Computed values

compound  space group  case  experimental value  theory  average volume per atom [Å³/atom]
Rh3ScB2  No. 191  -  -  HSE  12.4
K4H2ClBr  No. 10  at 4 GPa  -  LDA  21.9
Cr2Ta  No. 141  -  Cr2Ta (P63/mmc): volume 14.11 Å³/atom (diffraction)  GGA-PBEsol  13.4
ZnPdZrHf  No. 99  -  -  r²SCAN+SOC  18.2
ZrKF5  No. 71  -1.5% biaxial strain in the (001) plane  unstrained ZrKF5 (P-1): volume 13.64 Å³/atom (293 K, diffraction)  GGA-PBEsol  19.7
V2Nb  No. 141  -  -  MS-PBEl  15.1
ZnMgFr2I6  No. 164  -  -  SCAN  41.4
Ga4PBiSb2  No. 25  -  -  HSE  27.2
MgLiTeI  No. 160  -  -  PET-OMat-S+D3(BJ) (machine-learned potential)  32.2
L12 SnPt3  No. 221  +2% biaxial strain in the (001) plane  unstrained SnPt3 (Pm-3m): volume 16.00 Å³/atom (diffraction)  r²SCAN  16.5
MoMgCl6  No. 148  -  -  TM  22.0
Zn4Hg3Se7  No. 119  -  -  PET-OMAD-S (machine-learned potential)  24.9
Li2KF3  No. 139  -  -  GGA-PBEsol  11.5
ZnMg2O3  No. 71  at 2 GPa  -  GGA-PBEsol  9.4
Ba2Mg2Al  C2/m  -  -  r²SCAN+SOC  35.6
AlAgTe2  No. 115  -  AlAgTe2 (I-42d): volume 29.31 Å³/atom (diffraction)  rVV10  31.8
Rh3V  No. 194  -  Rh3V (Pm-3m): volume 13.55 Å³/atom (diffraction)  optB88-vdW  13.8
Ga2IClBr4  No. 1  -  -  rVV10  29.2
ordered Sc0.6In0.4N  No. 12  -  -  PET-MAD-S 1.6 (machine-learned potential)  11.8
Sn3HfS6Te2  No. 156  -  -  HSE06+D3(BJ)  23.4
Al4BSb5  R3m  -  -  LDA  26.2
MoSrF6  No. 149  -  -  PBEsol+U  16.9
MoZnN2  No. 194  -  -  GGA-PBEsol  9.6
Mo2WZr  No. 225  -  -  LDA  16.1
HfZnN2  No. 122  -  -  PET-OMat-S (machine-learned potential)  13.8
AgLi3Ge2O6  No. 4  -  -  r²SCAN  11.9
Ba2AsTaO6  Fm-3m  -  -  GGA-PBEsol  14.0
Pt3Ir  No. 123  -  -  GGA-PBEsol  14.8
Al2Cu2MgBa  No. 164  -  -  r²SCAN+SOC  21.6
Hf4Sb3AsBi4  I4mm  -  -  GGA-PBEsol  24.8
LaRu2GeP  I4mm  +2% biaxial strain in the (001) plane  -  r²SCAN  18.3
Be2Zn4S2TeSe3  C2  -  -  r²SCAN  20.6